First-principles data

We ran PBE+rVV10L on Ti2S3Se (P3m1) (on the lattice of Mo2S3Se) and found that its theoretical electronic band gap is 0.00 eV.

We ran AM05 on In2Al5 (I4/mmm) and found that its theoretical electronic band gap is 0.00 eV.

When CsAgF3 (I4/mcm) (-1.2% biaxial strain in the (100) plane) is calculated with r2SCAN, the theoretical electronic band gap is 0.00 eV.

We ran PBEsol on KBiHf2O6 (Pmm2) (at 2.5 GPa) and found that its theoretical electronic band gap is 3.46 eV.

We ran PBE0@PBE on KLiTa2O6 (R3) and found that its theoretical electronic band gap is 5.15 eV.

We ran r2SCAN+rVV10 on Ta2WCN2 (Pm) (+2.4% uniaxial strain along [001]) and found that its theoretical electronic band gap is 0.00 eV.

When niobium(III) nitride (I41md) is calculated with PBE0@PBE, the theoretical electronic band gap is 1.47 eV. In the lab, NbN (δ, cubic, Fm-3m) shows a band gap of 0 eV (a metal, no gap).

When KBiRu2O6 (Imm2) (-4.5% uniaxial strain along [001]) is calculated with HSE06, the theoretical electronic band gap is 0.00 eV.

When Ta4NbWCN5 (Pm) is calculated with PBE, the theoretical electronic band gap is 0.00 eV.

When KSrCO3F (P-6m2) (+1% biaxial strain in the (0001) plane) is calculated with WC, the theoretical electronic band gap is 4.17 eV. As measured, unstrained KSrCO3F (P-6m2) has an optical gap of 6.36 eV (single crystal, UV transmission cut-off wavelength).

We ran r2SCAN on Si3CGe2 (P3m1) and found that its theoretical electronic band gap is 0.00 eV.

We ran LDA on InAl3Sb2As2 (Amm2) and found that its theoretical electronic band gap is 0.23 eV.

We ran PBE+D3(BJ) on an ultrathin sheet of diarsenic tritelluride (+2.4% biaxial strain in its plane) and found that its theoretical electronic band gap is 0.40 eV.

When Ba3SnS5 (I4/mcm) (+3% biaxial strain in the (001) plane) is calculated with HSE06@PBE, the theoretical electronic band gap is 2.73 eV.

We ran HSE06 on an ultrathin sheet of Li4OI2 and found that its theoretical electronic band gap is 5.43 eV.

When Mn3NiN (P-4m2) (+2.4% biaxial strain in the (001) plane) is calculated with rSCAN, the theoretical electronic band gap is 0.00 eV.